DFT results

[rVV10] CO₂ (carbon dioxide) (space group No. 136) (remark: without LO-TO splitting): highest Γ-point phonon frequency = 2274 cm-1; vs experiment: CO2 (alpha-CO2 (cubic), Pa-3): highest zone-centre phonon = 2344 cm⁻¹ (film, 65 K, infrared transmission spectroscopy)
[PET-OMat-S (machine-learned potential)] Cr₂WV₂ (space group No. 166): bulk elastic modulus = 222 GPa
[HSE06+D3(BJ)] Sc₂Si₄O₁₁ (space group No. 2), uniaxial strain ε = +0.8% along [100]: theoretical bandgap = 6.0 eV
[SCAN] SrBi2PbO6 (space group R3): onset energy of strong light absorption (abs. coeff. 10/μm) = 2.179 eV, R at 589 nm = 25.71 %, refractive index at 589 nm = 3.028, absorption index k at 589 nm = 0.283, refractive index at 193 nm = 1.587, absorption index k at 193 nm = 1.600
[HSE12s] Zn₅ZrSc₄ (space group No. 123): atomic volume = 19 Å3/atom
[optB86b-vdW] Mn₃CoFe₂ (space group No. 10), biaxially strained by -0.5% in the (010) plane: magnetization M = 0.0 Bohr magnetons per atom
[MACE-MPA-0+D3(BJ) (machine-learned potential)] CdMgLi₂Sb₂ (space group No. 115): elastic tensor component C44 = 26.08 GPa, ν_VRH = 0.319, speed of sound (longitudinal, polycrystalline) = 3.929 km/s, polycrystalline shear wave velocity = 2.026 km/s, Debye temperature Θ_D from the average sound velocity = 236.5 K
[HSE06] Pb₃MgSe₂Te₂ (space group No. 65): theoretical bandgap = 0.7 eV